DFT results

According to DFT (PBEsol), Ga$_{\mathrm{Ge}}$ (site 1 of 2) in trigonal Pd$_{2}$Ge (space group P31m) (1 out of 9) has a unit cell dimension a of 6.681 Å, a cell length c of 3.424 Å, a mean dopant–neighbour distance over the 9 closest atoms of 2.620 Å and a ΔV/V (per-atom volumes) of 0.040 %.
At the DFT (PBE) level, Bi2O2Se (space group I4/mmm) shows a unit cell dimension a of 3.922 Å, a cell length c of 12.39 Å, a crystallographic density D$_{x}$ of 9.219 g/cc, an avg. NN distance r$_{NN}$ of 2.535 Å and a shortest interatomic distance of 2.339 Å. Experiment gives it a = 3.891, c = 12.213 Å (diffraction).
At the DFT (PBEsol) level, monoclinic K$_{2}$TaNbO$_{6}$ (space group Pm) shows a unit cell dimension a of 3.982 Å, a b-axis lattice constant of 7.964 Å and a cell length c of 4.016 Å.
At the DFT (PBE) level, W$_{\mathrm{Ta}}$ in tetragonal B$_{2}$TaNbO$_{8}$ (space group I$\bar{4}$m2) (1 out of 4) shows a unit cell dimension a of 6.295 Å, a cell length c of 5.500 Å, a mean dopant–neighbour distance over the 8 closest atoms of 2.072 Å and a ΔV/V (per-atom volumes) of 0.106 %.
According to DFT (PBEsol), zinc-blende MgSe (space group F-43m) has a unit cell dimension a of 5.937 Å.
At the DFT (PBEsol) level, cubic AuCd$_{3}$ (space group Pm$\bar{3}$m) shows a unit cell dimension a of 4.249 Å, a crystallographic density D$_{x}$ of 11.56 g/cc, an avg. NN distance r$_{NN}$ of 3.005 Å and a shortest interatomic distance of 3.005 Å. Measurements on AuCd3 (Cu3P type, P63cm) find a density of 10.88 g/cm³ (X-ray density, X-ray diffraction).
According to DFT (PBEsol), monoclinic RuCoNi$_{2}$ (space group Cm) has a unit cell dimension a of 4.397 Å, a b-axis lattice constant of 2.539 Å, a cell length c of 8.218 Å, a crystallographic density D$_{x}$ of 10.21 g/cc, an avg. NN distance r$_{NN}$ of 2.470 Å and an average nearest-neighbor distance around Ru (CN = 12) of 2.539 Å.
At the PBE+D3(BJ) level, tetragonal SnSiS$_{4}$ (space group P$\bar{4}$m2) shows a unit cell dimension a of 3.535 Å, a cell length c of 11.01 Å, a crystallographic density D$_{x}$ of 3.319 g/cc, an avg. NN distance r$_{NN}$ of 2.295 Å and an average nearest-neighbor distance around Sn (CN = 4) of 2.394 Å.